Simulation summary

Compound & Space group & System & Theory & Result & measured \\
\hline
Co$_{7}$Ni & Fm$\bar{3}$m & - & r2SCAN & net moment 1.7 μB/atom & - \\
ErMnSi & Pnma & (101) surface & r2SCAN & surface energy 1.4 J/m2 & - \\
Gd3Sc2Al3O12 & Ia-3d & - & r2SCAN & energy of formation -3.7 eV/atom & - \\
MgInGaO$_{4}$ & R3m & gap: HSE06, wavelength: 589, thickness: 500 & r2SCAN with independent particles and HSE06's gap, at 589 nm & refractive index at 589 nm, if that lies below the direct gap 1.89; birefringence at 589 nm, if that lies below the direct gap 0.027 & - \\
WCuGe$_{24}$Si$_{32}$P$_{6}$ & P1 & - & r2SCAN & volume 21 Å³/atom & - \\
Li$_{5}$GaGe$_{2}$O$_{8}$ & P2$_{1}$ & (10$\bar{1}$) surface & r2SCAN & surface energy 0.9 J/m2 & - \\
CrSn$_{7}$O$_{16}$ & R$\bar{3}$ & - & r2SCANh & energy of formation -1.8 eV/atom & - \\
La2Pd6P3 & P-62m & (11-20) surface & PBEsol & surface energy 1.3 J/m2 & - \\
ThPb$_{3}$ & Pm$\bar{3}$m & - & r2SCAN & volume 29 Å³/atom & volume = 28.68 Å³/atom (diffraction) \\
Cs$_{2}$AuPS$_{4}$ & Pbcm & - & r2SCAN & volume 32 Å³/atom & - \\
Sc6As5Te & C2/m & - & r2SCAN & volume 21 Å³/atom & - \\
CdAl$_{4}$As$_{4}$Se & R3m & - & HSE06+D3 & volume 23 Å³/atom & - \\
Ca$_{2}$Ag$_{3}$Zn & Cm & - & r2SCAN & energy of formation -0.3 eV/atom & - \\
Y$_{4}$Ti$_{3}$SnO$_{14}$ & R$\bar{3}$m & - & an optimally tuned hybrid (PBE-based, with a spin-orbit correction) & calculated excess of the least direct gap over the band gap, by the optimally tuned hybrid 0.00 eV & - \\
Zr$_{15}$PoO$_{32}$ & P1 & - & r2SCAN & shear modulus 88 GPa; Young's modulus 228 GPa & - \\
VMo & Cmmm & (112) surface & r2SCAN & surface energy 3.1 J/m2 & - \\